## TiVSe2Te2, sheet, +2% biaxial strain in its plane
PW91 results
magnetic moment: 0.23 μB/atom

## SrTiO₃ (P4mm, tetragonal), at 20 GPa
DFT-PBEsol results
change in volume: -8.632 %

## Li2Ni2SbO6 (C2221)
DFT (r2SCAN) results
largest spin moment on one atom: 1.620 μB

## BaFeCoAs₂ (I-4m2, tetragonal)
DFT-PBE results
volume: 19.8 Å³/atom

## W₂SiGe₃ (Amm2, orthorhombic)
DFT-PBE results
density of states within about 0.2 eV of the Fermi level: 0.241 states/eV per atom

## InSe, two-dimensional structure, -1% biaxial strain in its plane
hybrid DFT (HSE06) results
electron affinity: 4.13 eV

## AuTe₂I (Pmma, orthorhombic), -2.4% uniaxial strain along [010]
PW91 results
calculated band gap: 0.00 eV

## 2H-Au
EAM (force field) results
volume: 16.8 Å³/atom
observed: volume 17.77 Å³/atom (diffraction)

## Sc₃Al₂N₅ (R-3m, rhombohedral), +2% biaxial strain in the (11-20) plane, other dimensions held
SevenNet-0 (machine-learned potential) results
energy relative to the unstrained cell: 13.84 meV/atom
mean in-plane stress, positive in tension: 10.30 GPa

## Fe7Co6Ni (P2/m), +0.5% biaxial strain in the (001) plane
DFT-PBE results
density of states within about 0.4 eV of the Fermi level: 0.807 states/eV per atom
spin polarisation near the Fermi level: -62.54 %
largest spin moment on one atom: 2.825 μB
energy relative to the unstrained cell: 0.482 meV/atom
mean in-plane stress, positive in tension: 1.389 GPa

## CaPd₂As₂ (I4/mmm, tetragonal), +1% biaxial strain in the (001) plane
DFT-PBEsol results
remark: without LO-TO splitting
highest zone-center phonon: 246 cm-1

## GaScN₂ (P3m1, trigonal)
DFT-PBE results
static dielectric constant: 13.3

## CuCoPtNi (Pmmm, orthorhombic), -1.5% biaxial strain in the (100) plane
PET-OMat-S (machine-learned potential) results
volume: 12.3 Å³/atom

## CaZnO2 (Cm)
MACE-MPA-0 (machine-learned potential) results
shear modulus (Hill average): 30.73 GPa
Young's modulus (Hill average): 83.00 GPa

## HfTiGe₂ (Amm2, orthorhombic), +3% biaxial strain in the (001) plane
PET-OMAD-S (machine-learned potential) results
volume: 17.4 Å³/atom

## GdInN₂ (R-3m, rhombohedral), +2% biaxial strain in the (0001) plane
PET-OMat-S (machine-learned potential) results
volume: 14.7 Å³/atom

## NiPt₃Si₄ (Pm, monoclinic), +2.4% biaxial strain in the (001) plane
DFT-PBE results
volume: 15.0 Å³/atom

## Mo (Fm-3m, cubic)
DFT-PBEsol results
density of states within about 0.2 eV of the Fermi level: 1.273 states/eV per atom
mean Fermi velocity: 5.466 10⁵ m/s

## MgZr2P3Cl (P4/mmm)
DFT-PBEsol results
lowest optical phonon at the zone centre (negative if imaginary): 57.78 cm⁻¹

## CoPt₂Ni (Cmmm, orthorhombic), +2% biaxial strain in the (010) plane, other dimensions held
DFT-PBE results
density of states within about 0.2 eV of the Fermi level: 1.344 states/eV per atom
mean Fermi velocity: 2.792 10⁵ m/s
spin polarisation near the Fermi level: -68.25 %
largest spin moment on one atom: 2.005 μB
energy relative to the unstrained cell: 15.97 meV/atom
mean in-plane stress, positive in tension: 8.893 GPa

## β-NaS (P63/mmc), at 6 GPa
DFT-PBE results
change in volume: -15.12 %

## InGaO3 (R-3), +3.6% biaxial strain in the (0001) plane
DFT (LDA) results
energy relative to the unstrained cell: 33.19 meV/atom
mean in-plane stress, positive in tension: 12.96 GPa

## ZrSnS₄, two-dimensional structure, +0.5% biaxial strain in its plane
DFT (LDA) results
ionization potential: 6.68 eV

## MgGeSi₂N₄ (I-4, tetragonal)
PET-OMat-S (machine-learned potential) results
formation energy: -0.69 eV/atom

## Fe₃RuPtNi (P3m1, trigonal)
DFT (LDA) results
remark: not the ground state
magnetic moment: 1.09 μB/atom

## SnCd₃Se₂Te₂ (P4mm, tetragonal), +0.8% uniaxial strain along [110]
rev-vdW-DF2 results
calculated band gap: 0.00 eV

## hcp Ag (P6₃/mmc, hexagonal), started as hcp
DFT-PBEsol results
longitudinal speed of sound in a polycrystal: 3.936 km/s
transverse speed of sound in a polycrystal: 1.827 km/s
elastic Debye temperature: 239.9 K
observed: Ag (Fm-3m): longitudinal speed of sound 3.6 km/s (approximate), transverse speed of sound 1.61 km/s (polycrystal, 295 K), Debye temperature 226 K

## PtS₂ (P-3m1, trigonal)
GFN1-xTB (tight binding) results
lowest optical phonon at the zone centre (negative if imaginary): -232.5 cm⁻¹

## WO₃ (Cmcm, orthorhombic), -3% uniaxial strain along [100]
DFT (r2SCAN) results
remark: doubtful
hole mass (harmonic mean over directions): 1.575 m_e

## Al₃GaO₆ (R3, rhombohedral), +1% biaxial strain in the (0001) plane
DFT-PBEsol results
volume: 9.0 Å³/atom

## CaB₆ (Pm-3m, cubic), on the lattice of BaB6
CHGNet 0.3.0 (machine-learned potential) results
lowest optical phonon at the zone centre (negative if imaginary): 95.72 cm⁻¹

## FeOCl-type ZrNBr, +0.8% biaxial strain in the (001) plane
MACE-MPA-0+D3(BJ) (machine-learned potential) results
volume: 21.3 Å³/atom
observed: unstrained ZrNBr (Pmmn): volume 21.37 Å³/atom (diffraction)